DFT results

crystal; symmetry; case; functional; remark; result; experimental value
spinel CuFeCr₄S₈; -; -; DFT-PBEsol; not the ground state; "electronic density of states near the Fermi level (within about 0.4 eV) 0.552 states/eV per atom; spin polarization near EF 8.11 %; highest spin magnetic moment among all atomic sites 2.996 Bohr magnetons"; ordered moment 3.06 μB (powder, for Fe, neutron diffraction)
CoNi₃Si₂; P2₁/m; under biaxial strain of +2.4% in the (001) plane; DFT-PBE; -; electronic density of states near the Fermi level (within about 0.4 eV) 0.536 states/eV per atom; -
Ir₄Ni₄Ge₃Si₅; Pm; +3.6% [100]/[001] shear strain; DFT-PBEsol; -; "electronic density of states near the Fermi level (within about 0.4 eV) 0.338 states/eV per atom; ΔE vs. the undeformed cell 6.379 meV per atom; τ 4.205 GPa"; -
SeS; P2; at 4.5 GPa; revPBE+D3; -; computed direct gap Eg,dir 0.382 eV; -
diantimony trisulfide; -; freestanding sheet, uniaxially strained by +0.8% along a shortest lattice vector; DFT-PBE; -; "ΔE vs. the undeformed cell 0.278 meV per atom; uniaxial stress (tension positive) 0.570 N/m"; -
ordered In₀.₅Al₀.₅Sb; P3m1; -; r2SCAN+rVV10; -; heat of formation -0.2 eV per atom; -
ThSbTe; P4/nmm; under biaxial strain of +1% in the (100) plane; DFT-r2SCAN; -; average volume per atom 31 Å³/atom; -
Ga₂BAsSb₂; Imm2; -; PET-OMat-S (machine-learned potential); -; minimum optical phonon frequency ω_min at the Γ point (imaginary modes negative) 52.38 cm^-1; -
CaCu₂ZrS₄; Pc; under biaxial strain of +2.4% in the (100) plane; DFT-PBEsol; -; "length of lattice vector a 6.132 Å; lattice parameter b 6.938 Å; cell length c 6.664 Å; mass per unit volume 4.559 g/cm^3; ⟨dNN⟩ 2.354 Å; minimum first-shell coordination distance d_min of Zr 2.544 Å"; -
carbon; -; freestanding sheet, strained +4.8% along both in-plane axes; GFN1-xTB (tight binding); -; computed VBM–CBM gap 0.0 eV; -
PtPdSi; F-43m; -; DFT-PBE; -; "electronic density of states near the Fermi level (within about 0.2 eV) 0.477 states/eV per atom; mean Fermi velocity ⟨vF⟩ 6.266 10⁵ m/s"; -
Ti₈CN₇; Cmmm; under biaxial strain of +3% in the (001) plane; DFT-r2SCAN; -; computed VBM–CBM gap 0.0 eV; -